Computed values

hexagonal CsMnI$_3$ (space group #194) (under biaxial strain of +3% in the (0001) plane) was studied in DFT-r2SCAN, where its mean atomic volume equals 43.5 Å3/atom. In the lab, unstrained CsMnI3 (P63/mmc) shows a volume of 40.42 Å³/atom (diffraction).
Within rev-vdW-DF2, orthorhombic WMo$_3$S$_2$Te$_6$ (space group #44) (-0.75% strain applied along the [100] axis) is found to have an elastic strain energy of 0.634 meV per atom and a uniaxial normal stress (compression negative) of -1.084 GPa.
WTa6 (space group Fmmm) was studied in EAM (force field), where its shear modulus (VRH average) equals 76.03 GPa, its Young's modulus (Voigt–Reuss–Hill average) equals 203.1 GPa, its ν$_H$ equals 0.336, its longitudinal sound speed in the polycrystalline material equals 4.243 km/s, its isotropic aggregate V$_S$ equals 2.110 km/s and its elastic Debye temperature θ$_D$ equals 270.8 K.
A sheet of Nb3S5Te was studied in DFT-PBEsol, where its density of electronic states g(E) within roughly 0.2 eV on either side of the Fermi level equals 0.876 states/eV per atom.
monoclinic SbAsF$_6$ (space group #6) was studied in PBE+D3(BJ), where its ΔH$_f$ equals -2.21 eV per atom.
monoclinic CoRu$_3$Si$_4$ (space group #6) (at 6 GPa) was studied in DFT-PBE, where its first-shell Si bond distance (max.) equals 2.919 Å and its volume change equals -2.682 %.
SrAuMnAs2 (space group I-4m2) (+5.4% shear strain between [001] and [100]) was studied in MACE-MPA-0 (machine-learned potential), where its elastic strain energy equals 2.364 meV per atom and its shear stress equals 0.648 GPa.
Within PBE+D3(BJ), monoclinic Hf$_3$ZrSe$_3$STe$_4$ (space group #8) (-0.8% strain applied along the [010] axis) is found to have a density of electronic states g(E) within roughly 0.4 eV on either side of the Fermi level of 0.227 states/eV per atom, an elastic strain energy of 0.410 meV per atom and a uniaxial normal stress (compression negative) of -0.596 GPa.
In2GaAl2P5 (space group Cm) was studied in optB88-vdW, where its hole effective mass (harmonic mean over directions) equals 0.266 mₑ.
tetragonal Ga$_2$AlPAs$_2$ (space group #119) (+1.5% uniaxial deformation along [100], cell otherwise fixed) was studied in PBE0@PBE, where its calculated band-gap energy equals 2.60 eV.
TaNbS8 (space group P422) was studied in TPSS, where its mean atomic volume equals 18.9 Å3/atom.
SnSi3 (space group Fmm2) (-0.75% biaxial strain in the (010) plane) was studied in DFT-PBEsol, where its mean atomic volume equals 24.3 Å3/atom.
TlGaSeTe (space group P-6m2) was studied in DFT (LDA) (remark: doubtful: it includes the strain energy of another functional's geometry), where its ΔH$_f$ equals -0.21 eV per atom.
Within MACE-MPA-0 (machine-learned potential), tetragonal Pb$_2$GaSbO$_6$ (space group #123) is found to have a ΔH$_f$ of -1.50 eV per atom.
Within DFT-PBEsol, trigonal HfCrSb$_2$ (space group #164) (keeping the TiCrSb$_2$ lattice) is found to have a net spin moment of 0.50 Bohr magnetons per atom.
Within DFT-PBE, Fe4Pt (space group R-3m) (on the lattice of Fe4Co) is found to have a density of electronic states g(E) within roughly 0.2 eV on either side of the Fermi level of 0.897 states/eV per atom, a spin polarisation of the electronic states near the Fermi level of -31.66 % and a largest atomic spin magnetic moment of 2.567 Bohr magnetons.
monoclinic AgIn (space group #12) (+3% biaxial strain in (001), no Poisson relaxation) was studied in r2SCAN+SOC, where its density of electronic states g(E) within roughly 0.2 eV on either side of the Fermi level equals 0.314 states/eV per atom, its average Fermi velocity equals 12.13 10⁵ m/s, its elastic strain energy equals 14.52 meV per atom and its half-trace of the in-plane stress tensor (compression negative) equals 3.378 GPa.
monoclinic In$_2$HfSiO$_7$ (space group #8) was studied in DFT-PBEsol, where its density equals 6.120 g/cm^3, its average nearest-neighbor distance equals 1.832 Å, its lattice constant a equals 6.598 Å, its b equals 8.814 Å, its lattice constant c equals 5.211 Å and its conventional unit-cell parameter β equals 101.0 degrees.
Within DFT-PBE, orthorhombic ordered MoS$_{1.5}$Se$_{0.5}$ (space group #25) is found to have a calculated direct gap E$_g$,dir of 1.176 eV.
Within DFT (LDA), orthorhombic Sn$_2$SiGe$_3$ (space group #44) (under biaxial strain of -0.5% in the (001) plane) is found to have a density of electronic states g(E) within roughly 0.2 eV on either side of the Fermi level of 0.029 states/eV per atom, an elastic strain energy of 0.452 meV per atom and a half-trace of the in-plane stress tensor (compression negative) of -0.585 GPa.
Within DFT-PBEsol, β-CsCl is found to have a density of 3.374 g/cm^3, an average nearest-neighbor distance of 3.460 Å, a lattice constant a of 6.920 Å and an avg. NN distance at the Cs site (6 neighbors) of 3.460 Å. In the lab, it shows a density of 3.23 g/cm³ (halite type, high-temperature phase) and a = 6.94 Å (β, NaCl type).
Within DFT-PBE, L10 MnGa (space group #123) (+1.5% biaxial strain in (001), no Poisson relaxation) is found to have a density of electronic states g(E) within roughly 0.2 eV on either side of the Fermi level of 0.497 states/eV per atom, an average Fermi velocity of 4.970 10⁵ m/s, a spin polarisation of the electronic states near the Fermi level of -30.52 %, a largest atomic spin magnetic moment of 2.577 Bohr magnetons, an elastic strain energy of 5.664 meV per atom and a half-trace of the in-plane stress tensor (compression negative) of 4.400 GPa.
Sr2RuTaO6 (space group P4/mmm) (+1.5% uniaxial strain along [110]) was studied in DFT-PBEsol, where its mean transverse strain ε$_{trans}$ equals -0.469 %.
Within PBE+D3(BJ), trigonal HfSSe (space group #164) (P$\bar{3}$m1 configuration, 38% heteroatomic pairs) is found to have an E − E(P3m1 order, 38% unlike pairs) of -2.871 meV per atom.